Calculated properties

We ran PET-OMat-S (machine-learned potential) on MnFeIr2Co2Ga2 (P-4m2) and found that its volume is 13 A^3/atom.
When CoFeBi2O8 (Cmmm) is calculated with DFT-r2SCAN (remark: doubtful: two programs disagree under PBEsol), the absorption index k at 589 nm is 1.390.
When CdPb4SeTe4 (Imm2) is calculated with DFT-HSE06, the theoretical Eg is 1.3 eV.
When CoNi2Ga (P4/mmm) is calculated with MACE-MPA-0 (machine-learned potential) (remark: without LO-TO splitting), the top zone-centre optical mode is 249 cm^-1.
When C10H4Cl5NO2S (P-1) (-3% uniaxial strain along [001]) is calculated with r²SCAN+D3(BJ), the a-axis lattice constant is 6.755 Å, the unit-cell parameter b is 10.66 Å, the lattice constant c is 10.38 Å, the crystal density is 1.831 g/cm³, the mean nearest-neighbor separation is 1.343 Å and the shortest center-to-vertex distance in the S coordination polyhedron is 1.733 Å. In experiments on C10H4Cl5NO2S (P-1), a = 6.65, b = 10.787, c = 10.857 Å (single crystal, 293.5 K, single-crystal X-ray diffraction, on the paper's own axes).
We ran TM on manganese silicon telluride (Mn3Si2Te6) (P-31c) (at 6 GPa) (remark: not the ground state) and found that its density of states within about 0.4 eV of the Fermi energy is 0.569 states/eV per atom, its spin polarization around the Fermi energy is -9.54 % and its highest spin moment of any atom is 3.320 Bohr magnetons. Experimentally, Mn3Si2Te6 (P-31c) at ambient pressure has an ordered moment of 4.55 μB (for Mn, neutron diffraction).
We ran DFT (LDA) on C4H5N2O3P (P21/c) (at 4 GPa) (remark: doubtful) and found that its direction-averaged hole mass mh (harmonic mean) is 2.643 mₑ.
We ran HSE12s on Mn5Pt4Au (P4/mmm) (remark: not the ground state) and found that its volume is 16 A^3/atom.
We ran MACE-MPA-0 (machine-learned potential) on Sc2Pt9Ga (P4/mmm) (remark: without LO-TO splitting) and found that its top zone-centre optical mode is 243 cm^-1.
When Mn4AgC2As (P-6m2) is calculated with PET-OMat-S (machine-learned potential), the enthalpy of formation is 0.0 eV atom⁻¹.
We ran LAK on Hf4Ga2GeC (P-3m1) and found that its theoretical Eg is 0.0 eV.
We ran HLE17 on LaFCl2 (P63/mmc) (-0.8% biaxial strain in the (0001) plane) (remark: doubtful) and found that its theoretical min. direct gap is 2.323 eV.
We ran DFT (LDA) on Co2Ag3Al3 (P4/mmm) and found that its net magnetic moment μ is 0.1 μB/atom.
We ran PBEsol+DMFT on Ti3TaCd2C2 (P3m1) (lattice parameters set to Ti3TaIn2C2 values) and found that its maximum PM-phase persistent d-shell moment is 0.104 Bohr magnetons, its largest equal-time local magnetic moment of any d shell is 1.579 Bohr magnetons and its effective mass enhancement is 1.098.
When La2Pd6In (P-3m1) is calculated with DFT-PBEsol (remark: doubtful), the density of states within about 0.2 eV of the Fermi energy is 0.326 states/eV per atom.
When CoCu3 (Cmmm) is calculated with DFT-HSE06 (remark: doubtful: it includes the strain energy of another functional's geometry), the enthalpy of formation is 0.1 eV atom⁻¹.
When Zn4S2SeTe (Pm) (-2.4% biaxial strain in the (001) plane, other dimensions held) is calculated with DFT-HSE06, the conduction-band effective mass is 0.20 mₑ.
We ran DFT-HSE06 on Np3Tl (Pm-3m) and found that its net magnetic moment μ is 3.6 μB/atom.
We ran DFT-HSE06 on Ni3Ag2CuSn2 (Pm) and found that its theoretical Eg is 0.0 eV.
When tin(IV) sulfide (SnS2) (R-3m) (ε = +2.4% along [1-100], all other strain components zero) is calculated with LDA (VWN), the theoretical Eg is 1.0 eV. When unstrained SnS2 (P-3m1) is measured, the band gap is 2.31 eV.
When PbSn2HgSe4 (Cmmm) is calculated with HSEsol (remark: doubtful: it includes the strain energy of another functional's geometry), the total-energy difference E − E(ordered P2/m) is -6.366 meV atom⁻¹.
When Lu2Si2O7 (C2/m) (at 4.5 GPa) is calculated with r²SCAN+D3(BJ)-ATM, the theoretical min. direct gap is 5.387 eV. As measured, Lu2Si2O7 (C2/m) at ambient pressure has an optical gap of 7.15 eV (10 K, exciton peak in synchrotron VUV luminescence excitation).
We ran mBJ on anticotunnite lithia (under uniaxial strain of -0.75% in the [001] direction) and found that its direction-averaged hole mass mh (harmonic mean) is 1.918 mₑ.
We ran DFT-r2SCAN on Cd3HgS2Te2 (R3m) (remark: doubtful: differences from other cells or methods may come from unequal k-meshes, smearings or other settings) and found that its VRH shear modulus G is 14.60 GPa, its Young's modulus (Voigt–Reuss–Hill average) is 39.73 GPa, its C11 is 71.96 GPa, its C12 is 36.69 GPa, its C13 is 33.15 GPa and its C33 is 78.32 GPa.